Calculated properties

Task: estimate the r2SCAN with the coupling to phonons result for orthorhombic ReTc3Zr2 (Cmcm).
Answer: r2SCAN Sommerfeld coefficient 24.42 mJ/(mol K²)

Q: What does r2SCAN, from the optical spectrum give for tetragonal NbPd2Ta2 (I4/mmm) (wavelength: 633, thickness: 10)?
A: The conduction-electron plasma energy is 5.15 eV.

Q: What does HSE06 hybrid DFT give for monoclinic BiTaO4 (bismuth tantalate) (C2/c)?
A: The computed E_gap is 4.10 eV.
When BiTaO4 (P-1) is measured, the band gap is 2.77 eV (powder, UV-visible diffuse reflectance).

Q: What does r2SCAN+rVV10 give for orthorhombic CoH5La (Immm)?
A: The formation enthalpy is -0.49 eV/atom.

Q: What does r2SCAN+rVV10 give for orthorhombic Be2Cl2I4Zn (Ibam)?
A: The electron band mass is 1.18 m_e.

Q: What does at 0 K, r2SCAN give for orthorhombic AsHMg (Ama2)?
A: The maximum clamped Pockels coefficient r^S is 1.08 pm/V, the maximum n³r (clamped) is 14.4 pm/V and the clamped (n³r/ε)_max with ε along the field is 1.51 pm/V.

Task: estimate the r2SCAN meta-GGA result for monoclinic AgAuF4Na2 (P2/m).
Answer: dimensionless Fröhlich parameter α (electrons) 3.05, electron Fröhlich polaron binding energy E_pol 92.7 meV, Fröhlich hole–LO-phonon coupling constant α 2.75, large hole polaron binding energy 96.9 meV, mode-averaged longitudinal polar-optical phonon energy 31 meV and high-frequency relative permittivity used in polaron modelling 3.37

Q: What does HSE06 hybrid DFT give for trigonal B2Nb3O12Rb3 (P31m)?
A: The computed Eg^dir is 4.10 eV.

Task: estimate the r2SCAN+rVV10 result for cubic Nb6PdPt (Pm-3).
Answer: magnetization M 0.00 μ_B/atom

Task: estimate the optB86b-vdW result for trigonal PdSeTe (P3m1).
Answer: formation enthalpy -0.32 eV/atom

Task: estimate the r2SCAN meta-GGA result for triclinic BiCsO9Re2 (P-1).
Answer: crystallographic density Dx 5.76 g/cc, formation energy ΔEcp relative to the most competing phases 20 meV atom⁻¹ and cohesive energy per atom 5.14 eV/atom

Task: estimate the r2SCAN meta-GGA result for tetragonal N5Sc4Ta (I4/m).
Answer: magnetization M 0.00 μ_B/atom

Task: estimate the r2SCAN meta-GGA result for tetragonal Nb2Ti (I4/mmm).
Answer: crystallographic density Dx 7.32 g/cc, formation energy ΔEcp relative to the most competing phases 55 meV atom⁻¹, cohesive energy per atom 5.79 eV/atom and total density of states (TDOS) at EF 1.88 per eV per atom

Q: What does DFT (PBEsol) give for hexagonal Hg3Th (P63/mmc)?
A: The Allen–Dynes logarithmic average frequency is 6.4 meV, the defect-free London length λL is 59 nm, the ξ_clean is 3029 nm and the electron–phonon coupling constant times mean square phonon energy is 27 meV².

Q: What does r2SCAN meta-GGA give for orthorhombic Al3LaNi2 (Cmcm)?
A: The volume per atom is 16.8 A^3/atom.
In the lab, it shows a volume of 17.06 Å³/atom (diffraction).

Task: estimate the r2SCAN meta-GGA result for cubic FeGd2H6 (Fm-3m).
Answer: volume per atom 9.5 A^3/atom